Q: What does DFT-r2SCAN give for Sr4Sb2O [I4mm]?
A: The lattice constant a is 4.985 Å, the lattice constant c is 17.37 Å, the density is 4.693 g/cm³ and the mean distance to the nearest neighbour is 2.868 Å.

In experiments on unstrained CsMnBr3 (CsNiCl3 type, P63/mmc), a = 7.618 Å and the density is 4.34 g/cm³ (X-ray density).
Q: What does DFT-PBEsol give for CsMnBr3 [P63/mmc] (+1% biaxial strain in the (0001) plane) (remark: not the ground state)?
A: The lattice constant a is 7.620 Å, the lattice constant c is 6.382 Å, the density is 4.425 g/cm³, the mean distance to the nearest neighbour is 2.887 Å, the shortest distance from Mn to its first shell of neighbours is 2.655 Å and the longest distance from Mn to its first shell of neighbours is 2.655 Å.

Q: What does DFT-r2SCAN give for CaMgCo2Si2 [P-3m1] (at 3 GPa)?
A: The lattice constant a is 4.003 Å, the lattice constant c is 6.738 Å, the density is 4.235 g/cm³, the mean distance to the nearest neighbour is 2.467 Å, the shortest distance from Mg to its first shell of neighbours is 2.492 Å and the longest distance from Mg to its first shell of neighbours is 2.692 Å.

Experimentally, unstrained B2O3 (B2O3-I (hexagonal), P3121) has a density of 2.56 g/cm³. Experimentally, unstrained B2O3 (hexagonal, P3121) has a = 4.33, c = 8.32 Å.
Q: What does DFT-r2SCAN give for α-B2O3 [P3121] (+3% uniaxial strain along [0001])?
A: The lattice constant a is 4.341 Å, the lattice constant c is 8.606 Å, the density is 2.470 g/cm³, the mean distance to the nearest neighbour is 1.367 Å, the shortest distance from B to its first shell of neighbours is 1.365 Å and the longest distance from B to its first shell of neighbours is 1.374 Å.

Task: estimate the DFT-r2SCAN result for monoclinic GeIn2S4 [C2/m, no. 12].
Answer: lattice constant a 13.72 Å, lattice constant b 3.851 Å, lattice constant c 6.509 Å, density 4.572 g/cm³, mean distance to the nearest neighbour 2.582 Å and β of the conventional cell 114.5 °

Task: estimate the DFT-HSE06 result for rhombohedral Ag3AsK3Sb [R3m, no. 160].
Answer: lattice constant a 6.164 Å, lattice constant c 22.15 Å, density 4.357 g/cm³, mean distance to the nearest neighbour 2.966 Å, shortest distance from K to its first shell of neighbours 3.365 Å and longest distance from K to its first shell of neighbours 4.210 Å

Measurements on unstrained BaCu2Se4Si (trigonal) find a density of 5.281 g/cm³ (single crystal, calculated from X-ray cell).
Task: estimate the DFT-HSE06 result for orthorhombic BaCu2Se4Si [I222, no. 23] (-0.8% uniaxial strain along [100]).
Answer: lattice constant a 6.413 Å, lattice constant b 7.622 Å, lattice constant c 8.329 Å, density 4.963 g/cm³, mean distance to the nearest neighbour 2.429 Å and shortest distance from Ba to its first shell of neighbours 3.392 Å

Task: estimate the DFT-r2SCAN result for V4MoSi3 [Cmmm] (at 2 GPa).
Answer: lattice constant a 5.453 Å, lattice constant b 11.08 Å, density 6.091 g/cm³, mean distance to the nearest neighbour 2.566 Å and mean distance from the V site to its 12 nearest neighbours 2.655 Å

Q: What does HSE06+D3 give for triclinic C2H4FNS [P-1, no. 2]?
A: The lattice constant a is 5.098 Å, the lattice constant b is 5.852 Å, the density is 1.483 g/cm³, the mean distance to the nearest neighbour is 1.187 Å and the longest distance from H to its first shell of neighbours is 1.093 Å.

Q: What does DFT-PBEsol give for rhombohedral Cl6InNa2Sc [R3, no. 146] (+1.5% uniaxial strain along [1-100])?
A: The lattice constant a is 7.153 Å, the lattice constant c is 36.27 Å, the density is 2.624 g/cm³, the mean distance to the nearest neighbour is 2.597 Å, the shortest distance from Na to its first shell of neighbours is 2.707 Å and the longest distance from Na to its first shell of neighbours is 2.982 Å.

Q: What does rev-vdW-DF2 give for tetragonal Cu2O5Ru [I4mm, no. 107] (-0.8% biaxial strain in the (001) plane)?
A: The lattice constant a is 5.381 Å, the lattice constant c is 9.177 Å, the density is 3.852 g/cm³, the mean distance to the nearest neighbour is 1.848 Å, the shortest distance from Cu to its first shell of neighbours is 1.923 Å and the longest distance from Cu to its first shell of neighbours is 1.923 Å.

Q: What does DFT-PBEsol give for ErAgTe2 [P-421m] (remark: doubtful: the cells may be in different spin or electronic states, so their differences needn't come from the stated change)?
A: The lattice constant a is 6.910 Å and the lattice constant c is 4.737 Å.

Q: What does DFT-PBEsol give for tetragonal Fe5GeSi2 [I4/mmm, no. 139]?
A: The lattice constant a is 5.568 Å, the lattice constant c is 5.547 Å, the density is 7.880 g/cm³ and the mean distance to the nearest neighbour is 2.408 Å.

As measured, C7H7NO2S4 (P21/c) has a = 6.239, b = 3.993, c = 40.372 Å (100 K, synchrotron powder X-ray diffraction, on the paper's own axes).
Task: estimate the HSE06+D3 result for monoclinic C7H7NO2S4 [P2_1/c, no. 14] (at 2 GPa).
Answer: lattice constant a 6.048 Å, lattice constant b 3.850 Å, lattice constant c 39.55 Å, density 1.914 g/cm³, mean distance to the nearest neighbour 1.254 Å and shortest distance from S to its first shell of neighbours 1.707 Å

Task: estimate the DFT-r2SCAN result for orthorhombic Ni5Pt6Si [Cmmm, no. 65].
Answer: lattice constant a 3.866 Å, lattice constant b 11.60 Å, lattice constant c 7.029 Å, density 15.72 g/cm³ and mean distance to the nearest neighbour 2.575 Å

Q: What does DFT-r2SCAN give for rhombohedral Al3CoW2 [R-3m, no. 166]?
A: The lattice constant a is 4.981 Å, the lattice constant c is 11.34 Å, the density is 10.38 g/cm³, the mean distance to the nearest neighbour is 2.483 Å, the shortest distance from W to its first shell of neighbours is 2.701 Å and the longest distance from W to its first shell of neighbours is 3.071 Å.

Q: What does DFT-PBEsol give for trigonal Al2Co8MoNb [P3m1, no. 156]?
A: The lattice constant a is 4.641 Å, the lattice constant c is 7.515 Å, the density is 8.463 g/cm³ and the mean distance to the nearest neighbour is 2.407 Å.

Task: estimate the DFT-HSE06 result for Cu4Zn2SnGeSe8 [C2] (at 0.5 GPa) (remark: doubtful: the cell may not be fully relaxed).
Answer: lattice constant a 8.016 Å, lattice constant b 11.24 Å, lattice constant c 8.022 Å, density 5.550 g/cm³, mean distance to the nearest neighbour 2.426 Å and change in volume -0.951 %

As measured, C2H6Zn (P21/c) has a = 7.457 Å (single crystal, 150 K, single-crystal X-ray diffraction, on the paper's own axes).
Q: What does HSE06+D3 give for monoclinic C2H6Zn [P2_1/c, no. 14] (at 4 GPa)?
A: The lattice constant a is 3.592 Å, the lattice constant b is 6.459 Å, the lattice constant c is 6.827 Å, the density is 2.276 g/cm³, the mean distance to the nearest neighbour is 1.183 Å and the shortest distance from Zn to its first shell of neighbours is 1.928 Å.

Task: estimate the DFT-HSE06 result for cubic Ag3S4TiTl [P-43m, no. 215].
Answer: lattice constant a 6.195 Å, density 4.917 g/cm³ and mean distance to the nearest neighbour 2.470 Å

Task: estimate the DFT-HSE06 result for SrLa2SnO6 [R3].
Answer: lattice constant a 5.987 Å, lattice constant c 15.25 Å, density 6.106 g/cm³, mean distance to the nearest neighbour 2.180 Å, shortest distance from La to its first shell of neighbours 2.332 Å and longest distance from La to its first shell of neighbours 2.601 Å

Q: What does DFT-r2SCAN give for AgPtCuAl5 [P4mm]?
A: The lattice constant a is 2.829 Å, the lattice constant c is 14.99 Å, the density is 6.941 g/cm³, the mean distance to the nearest neighbour is 2.674 Å, the shortest distance from Pt to its first shell of neighbours is 2.646 Å and the longest distance from Pt to its first shell of neighbours is 2.829 Å.

Q: What does DFT-PBEsol give for monoclinic CoS5U2 [C2/c, no. 15] (+1.5% biaxial strain in the (001) plane)?
A: The lattice constant a is 14.33 Å, the lattice constant b is 5.853 Å, the lattice constant c is 6.829 Å, the density is 8.127 g/cm³, the mean distance to the nearest neighbour is 2.462 Å and the shortest distance from S to its first shell of neighbours is 2.361 Å.

Task: estimate the DFT-HSE06 result for hexagonal CsTe4TlY2 [P-6m2, no. 187].
Answer: lattice constant a 4.478 Å, lattice constant c 17.11 Å, density 5.733 g/cm³, mean distance to the nearest neighbour 3.236 Å, shortest distance from Tl to its first shell of neighbours 3.504 Å and longest distance from Tl to its first shell of neighbours 3.504 Å

Q: What does DFT-r2SCAN give for monoclinic CuPdRh6 [C2/m, no. 12]?
A: The lattice constant a is 8.480 Å, the lattice constant b is 11.38 Å, the lattice constant c is 7.579 Å, the density is 11.99 g/cm³, the mean distance to the nearest neighbour is 2.647 Å and the β of the conventional cell is 116.6 °.

In experiments on unstrained Rh (Fm-3m), the density is 12.42 g/cm³ (initial density of shock-test samples). In experiments on unstrained Rh (fcc, Fm-3m), a = 3.804 Å (298 K).
Q: What does DFT-r2SCAN give for fcc rhodium (-1.2% uniaxial strain along [111])?
A: The lattice constant a is 3.791 Å, the density is 12.55 g/cm³, the mean distance to the nearest neighbour is 2.668 Å, the shortest distance from Rh to its first shell of neighbours is 2.668 Å, the longest distance from Rh to its first shell of neighbours is 2.694 Å and the mean transverse strain is 0.260 %.

Q: What does DFT-HSE06 give for orthorhombic AlGa4InN6 [Cmmm, no. 65]?
A: The lattice constant a is 4.294 Å, the lattice constant b is 12.72 Å, the lattice constant c is 4.285 Å, the density is 7.160 g/cm³, the mean distance to the nearest neighbour is 2.072 Å and the shortest distance from Ga to its first shell of neighbours is 1.998 Å.

Task: estimate the DFT-HSE06 result for orthorhombic strontium aluminate (SrAl2O4) [Ama2, no. 40].
Answer: lattice constant a 8.511 Å, lattice constant b 8.857 Å, lattice constant c 5.149 Å, density 3.518 g/cm³ and mean distance to the nearest neighbour 1.862 Å

Q: What does DFT-r2SCAN give for orthorhombic Nb5Ni [Cmmm, no. 65] (-1% uniaxial strain along [001])?
A: The lattice constant a is 4.584 Å, the lattice constant b is 13.36 Å, the lattice constant c is 3.266 Å, the density is 8.686 g/cm³, the mean distance to the nearest neighbour is 2.719 Å and the shortest distance from Nb to its first shell of neighbours is 2.716 Å.

Task: estimate the DFT-r2SCAN result for rhombohedral P6Sc8Zr [R-3, no. 148] (at 1.5 GPa).
Answer: lattice constant a 6.441 Å, lattice constant c 25.36 Å, density 3.481 g/cm³, mean distance to the nearest neighbour 2.559 Å and mean distance from the P site to its 6 nearest neighbours 2.592 Å

Q: What does DFT-r2SCAN give for hexagonal C2GaNb4P [P-6m2, no. 187] (at 3 GPa)?
A: The lattice constant a is 3.222 Å, the lattice constant c is 12.35 Å, the density is 7.424 g/cm³ and the mean distance to the nearest neighbour is 2.312 Å.

Task: estimate the r²SCAN+rVV10 result for monoclinic IrMnO4 [P2/m, no. 10] (-2% biaxial strain in the (100) plane) (remark: doubtful).
Answer: lattice constant a 4.727 Å, lattice constant b 2.936 Å, lattice constant c 5.044 Å, density 7.894 g/cm³, mean distance to the nearest neighbour 1.918 Å and shortest distance from Mn to its first shell of neighbours 1.893 Å